As measured, Ca(OH)2 (P-3m1) has a shear modulus of 20.9 GPa (single crystal, Brillouin scattering), a Young's modulus of 52.2 GPa (single crystal, Brillouin scattering), a Poisson's ratio of 0.23 (single crystal, Brillouin scattering), a C11 of 102 GPa (single crystal, Brillouin scattering), a C12 of 32 GPa (portlandite, single crystal, Brillouin spectroscopy) and a C13 of 8.4 GPa (portlandite, single crystal, Brillouin spectroscopy). With optB86b-vdW, we obtain for portlandite (calcium hydroxide) a shear modulus (isotropic average) of 23.3 GPa, a polycrystalline Young's modulus E of 58.3 GPa, a ν_iso of 0.249, a C11 of 107 GPa, a C12 of 33.5 GPa and a C13 of 13.3 GPa.
Calculations on chalcopyrite cadmium silicon arsenide with AM05 yield an atomic volume of 23.7 Å3/atom.
When SrBi2O6 (P-31m) is measured, the volume is 15.77 Å³/atom (diffraction). With optB86b-vdW, we obtain for SrBi2O6 (space group #162) an atomic volume of 16.2 Å3/atom.
When MgSiP2 (I-42d) is measured, the band gap is 2.03 eV (chalcopyrite). With HSE06, we obtain for chalcopyrite magnesium silicon phosphide a calculated minimum vertical gap between the valence and conduction bands of 2.00 eV.
Measurements on AgF (Fm-3m) find a zone-centre TO phonon of 5.1 THz, or 170 cm⁻¹ (NaCl structure). With revPBE, we obtain for rock-salt silver fluoride a transverse optical phonon frequency at the Γ point of 133 1/cm.
In the lab, ZrO2 (baddeleyite, P21/c) shows a size of the birefringence of 0.07 (greatest minus least index). In the lab, ZrO2 (tetragonal, P42/nmc) shows a refractive index of 2.05 (film, visible region, approximate). With r2SCAN with independent particles and HSE06's gap, at long wavelengths, we obtain for tetragonal zirconia (single point on the r2SCAN geometry) an index of refraction of 2.16 and a refractive index anisotropy (Δn) of 0.102.
In experiments on Sb5O7I (P21/c), the optical gap is 3.3 eV (2MC, single crystal, 298 K, optical absorption edge). Calculations on 2MC-Sb5O7I (structure relaxed with r2SCAN+rVV10) with HISS yield a calculated VBM–CBM gap of 3.93 eV.
Calculations on orthorhombic LaGaO3 (space group Pnma) with r2SCAN+rVV10 yield a formation energy of -3.04 eV atom⁻¹.
Measurements on GdFe2 (Fd-3m) find a formation enthalpy of -35 kJ/mol (at 298 K, by solution calorimetry). Calculations on C15 GdFe2 with r2SCAN+D4 yield a formation energy of 0.00 eV atom⁻¹.
Experiment gives PdCu3 (Pm-3m) a = 3.65 Å (L1_2). With AM05, we obtain for L12 PdCu3 a cell length a of 3.653 Å.
Measurements on LaRh2 (Fd-3m) find a volume of 18.63 Å³/atom (diffraction). With vdW-DF3-opt2, we obtain for cubic Laves phase LaRh2 an atomic volume of 18.5 Å3/atom.
Experiment gives TlBr (Pm-3m) a band gap of 2.68 eV. Calculations on CsCl-type thallium bromide with r2SCAN+D4 yield a calculated VBM–CBM gap of 2.32 eV.
With PBE0, we obtain for Li3NiCoMnO6 (space group #5) (remark: the highest of several in any direction) a longitudinal optical phonon frequency at the Γ point of 717 1/cm.
Experimentally, LaNi12B6 (Cmc21) has a = 9.598, b = 7.414, c = 11.075 Å (diffraction, on the paper's own axes). With r2SCAN+D3, we obtain for LaNi12B6 (space group #36) a cell length a of 9.497 Å, a lattice constant b of 7.318 Å and a length of lattice vector c of 10.946 Å.
Experiment gives Sc2O3 (Ia-3) a static permittivity of 14. Calculations on cubic scandium oxide with r2SCAN+D3 yield a static k value of 15.2.
Calculations on ReB4 (space group P63/mmc) with vdW-DF2 yield a formation energy of -0.07 eV atom⁻¹.